Simulation summary

When strontium molybdate (SrMoO₄) (P4̄, No. 81) is calculated with PBEsol, quasi-harmonic to first order, the average linear thermal expansion coefficient at 300 K (PBEsol) is 14.4 10⁻⁶/K, the PBEsol mean coefficient of linear thermal expansion (CLTE) between 300 and 1000 K is 15.4 10⁻⁶/K and the Grüneisen γ (PBEsol, 300 K) is 1.25. In experiments on SrMoO4 (I41/a), the linear thermal expansion coefficient is 11.5 10⁻⁶/K (powder, 298 to 1273 K, high-temperature X-ray diffraction) and the Grüneisen parameter is 1.034 (Hill average from single-crystal elastic constants, ultrasonic pulse).

We ran PBEsol, quasi-harmonic to first order on ScSbTe (P4/nmm, No. 129) and found that its average linear thermal expansion coefficient at 300 K (PBEsol) is 14.2 10⁻⁶/K, its PBEsol mean coefficient of linear thermal expansion (CLTE) between 300 and 1000 K is 14.7 10⁻⁶/K and its Grüneisen γ (PBEsol, 300 K) is 1.84.

When ThHfN3 (Pbam) is calculated with PBEsol, quasi-harmonic to first order, the average linear thermal expansion coefficient at 300 K (PBEsol) is 5.0 10⁻⁶/K, the PBEsol mean coefficient of linear thermal expansion (CLTE) between 300 and 1000 K is 6.1 10⁻⁶/K, the Grüneisen γ (PBEsol, 300 K) is 1.08 and the αV BT (300 K, PBEsol) is 2.49 MPa/K.

We ran PBEsol, quasi-harmonic to first order on PbSb2O6-type SrSb2O6 (P-31m) and found that its average linear thermal expansion coefficient at 300 K (PBEsol) is 5.9 10⁻⁶/K, its PBEsol mean coefficient of linear thermal expansion (CLTE) between 300 and 1000 K is 7.2 10⁻⁶/K and its Grüneisen γ (PBEsol, 300 K) is 0.70.

When wulfenite (lead molybdate) (I4₁/a, No. 88) is calculated with PBEsol, quasi-harmonic to first order, the average linear thermal expansion coefficient at 300 K (PBEsol) is 17.6 10⁻⁶/K, the PBEsol mean coefficient of linear thermal expansion (CLTE) between 300 and 1000 K is 18.3 10⁻⁶/K, the Grüneisen γ (PBEsol, 300 K) is 1.72 and the αV BT (300 K, PBEsol) is 3.80 MPa/K. Measurements on PbMoO4 (I41/a) find a linear thermal expansion coefficient of 18.7 10⁻⁶/K (powder, 298 to 1173 K, high-temperature X-ray diffraction) and a Grüneisen parameter of 1.362 (298 K, Hill average from single-crystal elastic constants, ultrasonic pulse).

We ran PBEsol, quasi-harmonic to first order on Cu₄Sc₃Si₄ (Immm, No. 71) and found that its average linear thermal expansion coefficient at 300 K (PBEsol) is 10.9 10⁻⁶/K, its PBEsol mean coefficient of linear thermal expansion (CLTE) between 300 and 1000 K is 11.9 10⁻⁶/K, its Grüneisen γ (PBEsol, 300 K) is 1.66 and its αV BT (300 K, PBEsol) is 4.21 MPa/K.

We ran PBEsol, quasi-harmonic to first order on SrK₂P₄O₁₂ (I4̄, No. 82) and found that its average linear thermal expansion coefficient at 300 K (PBEsol) is 26.1 10⁻⁶/K, its Grüneisen γ (PBEsol, 300 K) is 1.02 and its αV BT (300 K, PBEsol) is 1.91 MPa/K.

When ZrZnLu₂O₆ (Cmc2₁, No. 36) is calculated with PBEsol, quasi-harmonic to first order, the average linear thermal expansion coefficient at 300 K (PBEsol) is 8.2 10⁻⁶/K, the PBEsol mean coefficient of linear thermal expansion (CLTE) between 300 and 1000 K is 9.5 10⁻⁶/K, the Grüneisen γ (PBEsol, 300 K) is 1.55 and the αV BT (300 K, PBEsol) is 4.27 MPa/K.